At the r2SCAN meta-GGA level, Mn10Pd4CoFe in C2/m (remark: doubtful: it relaxed to a cell whose proportions differ from the given one's by over 8%) shows a calculated band gap of 0.0 eV.

According to revM06, C5H8Se3 in C2/c (lattice fixed to that of C5H8Te3) has a calculated band gap of 4.4 eV.

At the rev-vdW-DF2 level, CuO2F in C222_1 ((001) plane strained biaxially by -2%) shows a calculated band gap of 0.0 eV.

According to HSE06 hybrid DFT, HgCu2SiS2TeSe in P1 ((001) plane strained biaxially by -4.5%) has a calculated band gap of 1.4 eV.

At the HSE06 hybrid DFT level, TiMg2S4 in P-3m1 shows a calculated band gap of 2.5 eV.

According to r2SCAN meta-GGA, Zn2PbSrCl8 in I-4 (lattice fixed to that of SrCaZn2Cl8) has a calculated band gap of 4.9 eV.

According to SCAN, KHSO3 in P-1 has a calculated band gap of 5.3 eV.

According to WC, ZnMgCd6S6Se2 in Fmm2 ((010) plane strained biaxially by +1.2%) has a calculated band gap of 1.0 eV.

At the r2SCAN+rVV10 level, Sn3Pt2 in P2_1/m shows a calculated band gap of 0.0 eV.

According to r2SCAN+D3(BJ), MoCu2Cl6 in R3 has a calculated band gap of 0.0 eV.

At the r2SCANh level, KRbS5 in Cm shows a calculated band gap of 2.2 eV.

According to ωB97X, LuHI2 in P6_3/mmc (-0.8% uniaxial deformation along [11-20]) has a calculated band gap of 8.0 eV.

According to evGW@r2SCAN, Cd3BeS2Se2 in R3m has a calculated band gap of 2.3 eV.

At the r2SCANh level, SnBr3 in R-3 shows a calculated band gap of 3.3 eV.

According to r2SCAN meta-GGA, a sheet of Sn3S4Se2 has a calculated band gap of 1.3 eV.

At the TASK level, Sb2Se2Te in R-3m (+2% uniaxial deformation along [11-20]) shows a calculated band gap of 0.8 eV.

At the evGW0@PBEsol level, C2H8ClNOGe in P-1 shows a calculated band gap of 6.9 eV.

According to r2SCAN0, ZnCdGeSe4 in I-4 has a calculated band gap of 2.7 eV.

According to HSE06@PBE, magnesium thioindate in P6_3mc (-1% uniaxial deformation along [1-100]) has a calculated band gap of 1.5 eV.

According to r2SCAN meta-GGA, SnZr3 in Cmcm has a calculated band gap of 0.0 eV. Experiment gives SnZr3 (A15, Pm-3n) a band gap of 0 eV (a metal, no gap).

According to HSE06+D3(BJ), gamma-elemental nitrogen has a calculated band gap of 8.8 eV. In the lab, N2 (Pa-3) shows an optical gap of 8.5 eV (film, 6 K, VUV absorption).

At the DFT (PBEsol) level, Cd2GeSe4 in I-42m shows a calculated band gap of 1.3 eV.

According to PBEsol+SOC, Fe7Co in R-3m has a calculated band gap of 0.0 eV.

According to HSE06 hybrid DFT, SiBi4Se7 in P-3m1 ((0001) plane strained biaxially by -1.5%) has a calculated band gap of 0.8 eV.